GdB6O9(OH)3 (space group R3c)
functional: r²SCAN
cell volume per atom: 9.7 Å^3/atom

In5Bi (space group Cmmm)
functional: r²SCAN
cell volume per atom: 27.8 Å^3/atom

orthorhombic YAu (space group Pnma)
functional: r²SCAN
cell volume per atom: 23.8 Å^3/atom
experiment: YAu (Pm-3m): volume 22.54 Å³/atom (diffraction)

orthorhombic La₅Ru₂Au₂ (space group Cmce)
functional: r²SCAN
cell volume per atom: 26.8 Å^3/atom

orthorhombic RbNa₂LiI₄ (space group Cmcm)
functional: r²SCAN+rVV10
cell volume per atom: 35.7 Å^3/atom

trigonal Rb₃LiSc₂Cl₉ (space group P3̄m1)
functional: r²SCAN+rVV10
cell volume per atom: 25.5 Å^3/atom

tetragonal Zr₃MnRu₄ (space group P4/mmm)
functional: r²SCAN
cell volume per atom: 16.5 Å^3/atom

triclinic C₂₂H₂₀N₆O₁₀Zn (space group P1̄)
functional: r²SCAN+rVV10
cell volume per atom: 9.3 Å^3/atom

triclinic C₁₂H₉BrN₂O (space group P1̄)
functional: r²SCAN+rVV10
cell volume per atom: 10.3 Å^3/atom

Na3YF7 (space group Cm)
functional: r²SCAN
cell volume per atom: 13.6 Å^3/atom

tetragonal CeCm(PO₄)₂ (space group I4̄m2)
functional: r²SCAN+U
cell volume per atom: 13.2 Å^3/atom

trigonal Ta₁₀Ge₆B (space group P3̄1m)
functional: r²SCAN
cell volume per atom: 15.8 Å^3/atom

monoclinic Rb₃YU₂Te₆ (space group C2/m)
functional: r²SCAN+rVV10
cell volume per atom: 38.4 Å^3/atom

rhombohedral W₂Be₁₇ (space group R3̄m)
functional: r²SCAN
cell volume per atom: 8.5 Å^3/atom

tetragonal Pr₅Ga₃ (space group I4/mcm)
functional: r²SCAN
cell volume per atom: 28.5 Å^3/atom
experiment: Pr5Ga3 (P4/ncc): volume 28.56 Å³/atom (diffraction)

rhombohedral Na₃Li₃MgCl₈ (space group R3̄m)
functional: r²SCAN
cell volume per atom: 20.5 Å^3/atom